Calculations on orthorhombic MgScTiCSn (space group #47) (+2.25% uniaxial strain parallel to [010]) with SOGGA yield a volume of 16.7 Å³ per atom.
With r2SCAN, we obtain for orthorhombic LiSi2P3 (space group #44) a volume of 19.0 Å³ per atom.
Calculations on beta-lutetium pyrosilicate (at 4 gigapascals) with r2SCAN-L yield a volume of 12.3 Å³ per atom. Measurements on Lu2Si2O7 (C2/m) at ambient pressure find a volume of 12.51 Å³/atom (293 K, diffraction).
Calculations on tetragonal Cu4Ni (space group #87) ((001) biaxial strain, ε = -2.4%) with AM05 yield a volume of 10.9 Å³ per atom.
Calculations on orthorhombic Mn6V3Nb2Ta (space group #65) with r2SCAN yield a volume of 12.9 Å³ per atom.
Calculations on RbIBr2 (space group P63/mmc) with PBEsol yield a volume of 53.2 Å³ per atom.
Calculations on trigonal ZrLiRbF6 (space group #149) with r2SCAN+rVV10 yield a volume of 16.7 Å³ per atom.
Calculations on tetragonal InNb2Hf2 (space group #139) with PBEsol yield a volume of 19.7 Å³ per atom.
With PET-OMAD-S (machine-learned potential), we obtain for SnTa2O6 (space group C2/c) a volume of 12.9 Å³ per atom. As measured, SnTa2O6 (Cc) has a volume of 12.85 Å³/atom (diffraction).
With PET-OMAD-S+D3(BJ) (machine-learned potential), we obtain for monoclinic Al2Se2ClBr (space group #8) (remark: doubtful: it relaxed to a cell whose proportions differ from the given one's by over 8%) a volume of 24.3 Å³ per atom.
Calculations on monoclinic InAgRbF6 (space group #5) with HSE06 yield a volume of 19.7 Å³ per atom.
Calculations on RbCdP (space group P-6m2) with PET-OMat-S (machine-learned potential) yield a volume of 31.3 Å³ per atom.
Calculations on tetragonal ordered Sn0.125Ge0.875 (space group #115) with r2SCAN yield a volume of 24.3 Å³ per atom.
Calculations on tetragonal ordered Cs0.8K0.2F (space group #79) with PBEsol yield a volume of 24.9 Å³ per atom.
Calculations on cubic TlLi3 (space group #225) ((111) biaxial strain, ε = +1%) with SCAN yield a volume of 18.1 Å³ per atom. In experiments on unstrained TlLi3 (Fm-3m), the volume is 18.55 Å³/atom (diffraction).
Calculations on tetragonal Zn2CdMgTe4 (space group #111) with PET-MAD-S 1.6+D3(BJ) (machine-learned potential) yield a volume of 30.7 Å³ per atom.
With r2SCAN, we obtain for cubic ZnNiLu2 (space group #225) a volume of 19.0 Å³ per atom.
Calculations on orthorhombic rubidium (Rb) (space group #70) with PBEsol yield a volume of 90.2 Å³ per atom. As measured, Rb (Im-3m) has a volume of 88.56 Å³/atom (90 K, diffraction).
With Stillinger-Weber (force field), we obtain for tetragonal ordered ZnS0.5Se0.5 (space group #122) a volume of 21.5 Å³ per atom.
Calculations on 2H-tantalum diselenide (space group #194) (+1.6% uniaxial strain parallel to [1-100]) with HSE06+D3(BJ) yield a volume of 20.9 Å³ per atom. Experimentally, unstrained TaSe2 (P63/mmc) has a volume of 21.58 Å³/atom (diffraction).
Calculations on trigonal Al2Cd2Se3Te2 (space group #164) with rVV10 yield a volume of 28.5 Å³ per atom.
Calculations on CdZn3Te2Se2 (space group Pmm2) with r2SCAN yield a volume of 27.0 Å³ per atom.
With rMS-RPBEl, we obtain for cubic Ta2Sc (space group #227) a volume of 20.4 Å³ per atom.
With MACE-MPA-0 (machine-learned potential), we obtain for orthorhombic HfYNO2 (space group #24) a volume of 13.3 Å³ per atom.
Calculations on orthorhombic cesium lead chloride (CsPbCl3) (space group #63) with PBEsol yield a volume of 33.0 Å³ per atom. Measurements on CsPbCl3 (Pm-3m) find a volume of 35.22 Å³/atom (diffraction).
Calculations on L12 Fe3Al (space group Pm-3m) with MACE-MPA-0 (machine-learned potential) yield a volume of 11.8 Å³ per atom.
Calculations on cubic BiCaAu with MACE-MPA-0 (machine-learned potential) yield a volume of 28.1 Å³ per atom. When it is measured, the volume is 26.80 Å³/atom (diffraction).
Calculations on trigonal silver aluminum sulfide (AgAlS2) (space group #156) ((11-20) biaxial strain, ε = -2.4%) with SOGGA yield a volume of 17.2 Å³ per atom. As measured, unstrained AgAlS2 (P3m1) has a volume of 18.14 Å³/atom (diffraction).
With PET-OMat-S (machine-learned potential), we obtain for monoclinic LuBrI2 (space group #11) (remark: doubtful: it relaxed to a cell whose proportions differ from the given one's by over 8%) a volume of 45.9 Å³ per atom.
With mBEEF, we obtain for trigonal Hf2YN3 (space group #164) a volume of 12.2 Å³ per atom.
Calculations on wurtzite boron arsenide (space group #186) (-1.5% uniaxial strain parallel to [0001]) with GFN1-xTB (tight binding) yield a volume of 12.9 Å³ per atom. As measured, unstrained BAs (F-43m) has a volume of 13.63 Å³/atom (diffraction).
With PBEsol, we obtain for rhombohedral Cd5Mg2STe6 (space group #160) ((0001) biaxial strain, ε = +2.4%) a volume of 33.3 Å³ per atom.